DFT results

r²SCAN run on PdIr2Hf [P4/mmm, #123] finished: computed VBM–CBM gap = 0.00 eV
HSE06 run on Li2Mg3PaSe6 [C2/m] finished: computed VBM–CBM gap = 2.68 eV
HSE06 run on TbSm2Rb3Te6 [C2/m, #12] (remark: 4f levels left out) finished: computed VBM–CBM gap = 1.91 eV
HSE06 run on CrNa2KH6 [P21/c, #14] finished: computed VBM–CBM gap = 4.10 eV
HSE06 run on UBrClF [R3m, #160] finished: computed VBM–CBM gap = 2.73 eV
HSE06 run on MoCrS4 [P-6m2, #187] finished: computed VBM–CBM gap = 0.13 eV
HSE06 run on FeCu2 [I4/mmm] finished: computed VBM–CBM gap = 0.00 eV
HSE06 run on ZrThN2Te [P21/m, #11] finished: computed VBM–CBM gap = 1.78 eV
HSE06 run on Cu2Na2S3 [C2/m, #12] finished: computed VBM–CBM gap = 0.00 eV
r2SCAN+rVV10 run on MgAl2TeSe3 [P1] finished: computed VBM–CBM gap = 2.75 eV
HSE06 run on BiSrRaAt [R3m, #160] finished: computed VBM–CBM gap = 1.19 eV
r²SCAN run on PtBa3Ge3 [C2/m, #12] finished: computed VBM–CBM gap = 0.00 eV
r²SCAN run on IrGe13Si17P [Pm, #6] finished: computed VBM–CBM gap = 0.00 eV
r2SCAN+rVV10 run on SnSrS2 [Cm, #8] finished: computed VBM–CBM gap = 0.62 eV
HSE06 run on AuYBaTe2Se [Cmcm, #63] finished: computed VBM–CBM gap = 1.33 eV
HSE06 run on YbEu2N2 [P-3m1, #164] finished: computed VBM–CBM gap = 0.00 eV
HSE06 run on C8H9NO6 [Pc, #7] finished: computed VBM–CBM gap = 4.06 eV
r²SCAN run on CuNi2Ta [I4/mmm, #139] finished: computed VBM–CBM gap = 0.00 eV
r²SCAN run on ZnAu2Cu [I-4m2, #119] finished: computed VBM–CBM gap = 0.00 eV
r2SCAN+rVV10 run on Pb2AgCsCl7 [I-4m2, #119] finished: computed VBM–CBM gap = 0.00 eV
r2SCAN+rVV10 run on C12H24N3O12Tb [R3] (remark: 4f levels left out) finished: computed VBM–CBM gap = 5.45 eV
HSE06 run on PuYCs2Se4 [P2/m, #10] finished: computed VBM–CBM gap = 1.85 eV
HSE06 run on BaPd3F9 [C2221] finished: computed VBM–CBM gap = 1.13 eV
HSE06 run on Sn2Zn2KRb3 [Pm, #6] finished: computed VBM–CBM gap = 0.76 eV
HSE06 run on Fe4TiSi2 [P42/mnm, #136] finished: computed VBM–CBM gap = 0.00 eV
r²SCAN run on ScZr2Au [Immm] finished: computed VBM–CBM gap = 0.00 eV
HSE06 run on LaK2RbCl6 [R3, #146] finished: computed VBM–CBM gap = 6.75 eV
HSE06 run on MnFe7P8O32 [Pm, #6] finished: computed VBM–CBM gap = 3.23 eV
HSE06 run on elpasolite cesium lithium yttrium chloride [Fm-3m, #225] finished: computed VBM–CBM gap = 6.33 eV [expt.: band gap = 7.5 eV (estimate from optical spectroscopy)]
HSE06 run on CdAg2Br2Cl2 [Pmn21, #31] finished: computed VBM–CBM gap = 2.87 eV
r²SCAN run on terbium oxide selenide [P-3m1, #164] (remark: 4f levels left out) finished: computed VBM–CBM gap = 2.52 eV
HSE06 run on Ce3N4 [R-3m, #166] finished: computed VBM–CBM gap = 2.07 eV